DFT results

evGW@r2SCAN run on Ag2SnCl6 (R-3) finished: calculated smallest direct gap = 4.844 eV
HSE run on Ca3SiO (Imma), [010] axis strained by +1%, remaining dimensions unchanged finished: calculated smallest direct gap = 0.589 eV, energy relative to the unstrained cell = 0.740 meV/atom, uniaxial stress, positive in tension = 1.262 GPa; vs measured: unstrained Ca3SiO (Imma): band gap 0.87 eV (powder, diffuse reflectance)
HSE run on BaAl2SnO6 (R-3), constrained to the BaAl2PbO6 lattice finished: calculated smallest direct gap = 5.375 eV, hole mass (harmonic mean over directions) = 1.737 m_e
CAM-B3LYP run on MgInAlSe4 (I-4) finished: calculated smallest direct gap = 5.449 eV
HSE run on Cd3HgS4 (R3m), +3% biaxial strain in the (11-20) plane, other dimensions held finished: calculated smallest direct gap = 1.275 eV, median energy of the optical transitions = 5.978 eV
GLLB-SC run on Mg3HgZn4Te8 (P3m1) finished: calculated smallest direct gap = 1.199 eV
r²SCAN run on BaGe4O9 (P321), (11-20) in-plane biaxial strain of +1.6% finished: calculated smallest direct gap = 3.936 eV
r2SCAN+D3(BJ) run on C20H14S2 (P21/c), at 3 GPa finished: calculated smallest direct gap = 0.887 eV
r2SCAN+rVV10 run on HfRuFeGe (F-43m) finished: calculated smallest direct gap = 0.347 eV
HSE run on BaCaSbH (P63mc) finished: calculated smallest direct gap = 2.267 eV
r2SCAN+D3(BJ) run on In3GaTeSe2S (P2/m), +1.5% shear deformation between [100] and [010] finished: calculated smallest direct gap = 0.723 eV
HSE06+D3 run on SeO2 (Pmc21), under biaxial strain of +2% in the (010) plane, other dimensions fixed finished: calculated smallest direct gap = 5.312 eV, median energy of the optical transitions = 9.088 eV, energy relative to the unstrained cell = 2.187 meV/atom, mean in-plane stress, positive in tension = 1.522 GPa